Formula & Space group & Functional & Result & lab value \\
\hline
terbium manganese nitride (Tb2MnN3) & #71 & r²SCAN & average volume per atom 13.0 Å³/atom & - \\
SrInCl3 & Cmc21 & r2SCAN+rVV10 & mass per unit volume 3.40 g/cm³; formation energy ΔEcp relative to the most competing phases 63 meV/atom; energy of cohesion 3.81 eV per atom & - \\
InSnSeCl & Pmn21 & r2SCAN, averaged at 300 K & average hole effective mass 0.34 m₀ & - \\
intermetallic Sr2LaNi & #164 & r²SCAN & ΔHf -0.13 eV per atom & - \\
thallium indium gallium telluride (Tl2InGaTe4) & #121 & HSE & calculated band gap Eg 0.93 eV & Tl2InGaTe4 (alloy, I4/mcm): band gap 0.85 eV (thermal gap from resistivity and Hall carrier density) \\
vanadium iron phosphide (VFeP) & #62 & GGA-PBEsol & full-QHA αV/3 at 300 K (PBEsol) 7.5 ×10⁻⁶ K⁻¹; fraction of the positive thermal expansion canceled by negative-Grüneisen modes at 300 K (PBEsol) 0.0 % & - \\
lithium silver bromide (LiAgBr2) & #123 & r2SCAN+rVV10 & magnetic moment 0.00 μB per atom & - \\
Sr2Pd2SiP & #187 & r²SCAN & magnetic moment 0.04 μB per atom & - \\